Simulation summary

At the mBJ level, orthorhombic Ag₂SO₄ shows a calculated band gap of 3.37 eV. In experiments on it, the optical gap is 3.86 eV (at room temperature, by diffuse reflectance, on a polycrystalline sample).
At the HSE06@PBE level, a 2D form of MoW₃S₈ (in-plane uniaxial ε = +2%, ⊥ shortest lattice translation) shows a calculated band gap of 2.29 eV.